ordered Mg0.75Zn0.25O (P3m1), uniaxial strain ∥ [0001]: -1%; rigid-ion Morse (force field); volume 11.9 Å³/atom
SnTiS4 (P2221); SOGGA; volume 24.7 Å³/atom
Sn2Zr (Fddd); OFR2; volume 22.3 Å³/atom
AlIn2YN4 (Pm); r²SCAN; volume 14.7 Å³/atom
V2TiSrO8 (P-3m1); HSE; volume 14.6 Å³/atom
AgNiSr2Si6 (Amm2); r²SCAN; volume 18.4 Å³/atom
Y2N (R-3m); r²SCAN+D3(BJ); volume 20.8 Å³/atom
Ga3ZrHf5N3 (Cm); HSE; volume 15.6 Å³/atom
alpha-B (R-3m); MACE-MPA-0+D3(BJ) (machine-learned potential); volume 7.0 Å³/atom [observed: volume = 7.32 Å³/atom (diffraction)]
AlIn2As3 (Cm); HSE; volume 22.3 Å³/atom
Ti6AgIn (Pm-3); SevenNet-l3i5 (machine-learned potential); volume 17.5 Å³/atom
RbLi2ScSb2 (P-3m1); SG4; volume 26.3 Å³/atom
PbAg2Br4 (C2/m); WC; volume 30.0 Å³/atom
Cu2ZnSnSe3S (Cm); GGA-PBEsol; volume 21.8 Å³/atom
Mg2AgAu4 (I4/mmm); optB86b-vdW; volume 18.8 Å³/atom
MoPt2 (Immm); vdW-DF-cx; volume 15.0 Å³/atom [observed: volume = 15.06 Å³/atom (diffraction)]
ScMg3AlO6 (R3m); GGA-PBEsol; volume 11.2 Å³/atom
MgCaBa (I4mm); rMS-RPBEl; volume 44.0 Å³/atom
InCu2LaO4 (P-3m1), biaxial ε∥ = +1.5%, (0001) plane; GGA-PBEsol; volume 16.2 Å³/atom
NiPtGe2 (Pmc21); N12; volume 14.4 Å³/atom
ordered Mg0.5Zn0.5O (R-3m), uniaxial strain ∥ [0001]: +0.8%; MACE-MPA-0 (machine-learned potential); volume 10.0 Å³/atom
ordered AlP0.8As0.2 (I-4), under an applied pressure of 0.5 GPa; GFN1-xTB (tight binding); volume 21.3 Å³/atom
Zn3PdNi2 (P4/mmm); MACE-MPA-0 (machine-learned potential); volume 12.9 Å³/atom
CoBaS2O8 (C2/m); HISS; volume 14.1 Å³/atom
Al3P2As (P3m1), uniaxial strain ∥ [1-100]: -0.75%; PET-OMAD-S (machine-learned potential); volume 21.2 Å³/atom
SnAl2In (Fm-3m); GGA-PBEsol; volume 21.7 Å³/atom
Mn2V3TaTi4 (Amm2), uniaxial strain ∥ [100]: +3%; r²SCAN+SOC; volume 14.6 Å³/atom
Ba3Sr4O7 (Immm), -3.6% uniaxial strain along [001]; optB88-vdW; volume 19.2 Å³/atom
NiFe5 (P4/mmm), uniaxial strain ∥ [001]: +1.5%; PET-OMat-S (machine-learned potential) (remark: not the ground state); volume 11.6 Å³/atom
KMgZnBO3Br2 (R3); HSE; volume 23.1 Å³/atom
LaLi3Sb2 (P-3m1); GGA-PBEsol; volume 22.3 Å³/atom
In4NAs3 (Amm2); mBEEF; volume 25.1 Å³/atom